Crystal; Space group; Case; observed; Method; Remark; Result
BiKO6Sn2; C2/m, #12; -; -; MACE-MPA-0 (machine-learned potential); -; ΔEf -1.57 eV/atom
Mg4ZrSnSi2N8; P1; -; -; PET-OMat-S (machine-learned potential); -; ΔEf -1.02 eV/atom
HfOSi; P4/nmm, #129; -; -; PBE+D3(BJ); -; average volume per atom 12.8 Å³ per atom
AlAs3In3Sb; R3m, #160; -; -; PET-OMat-S (machine-learned potential); -; average volume per atom 29.7 Å³ per atom
Ca2O8P2Sr; R-3m, #166; +2.4% uniaxial strain along [0001]; -; PET-OMAD-S (machine-learned potential); -; average volume per atom 11.8 Å³ per atom
Hf3N2O3; Cmcm, #63; -2.25% uniaxial strain along [100]; -; DFT (r2SCAN); -; computed min. direct gap 3.933 eV
cobaltous bromide (CoBr2); -; atomically thin sheet; -; rSCAN; -; ionisation energy 6.65 eV
lithium zirconium nitride (Li2ZrN2); P-3m1, #164; +3% uniaxial strain along [11-20], other dimensions held; -; GLLB-SC; -; computed min. direct gap 4.141 eV
CNiSn; F-43m, #216; -; -; DFT (r2SCAN); -; ΔEf 1.28 eV/atom
Au3NbSe4; P-43m, #215; -; -; DFT-PBEsol; without LO-TO splitting; maximum zone-center phonon frequency (no LO-TO splitting) 257 cm⁻¹
WZ indium monophosphide; -; +4.5% uniaxial strain along [0001]; InP (F-43m): highest zone-centre phonon 304 cm⁻¹ (at room temperature, by Raman scattering, on a single crystal); DFT (r2SCAN); without LO-TO splitting; maximum zone-center phonon frequency (no LO-TO splitting) 309 cm⁻¹
arsenic (As); Pm-3m, #221; -; -; AM05; -; electronic density of states near the Fermi level (within about 0.2 eV) 0.442 states/eV per atom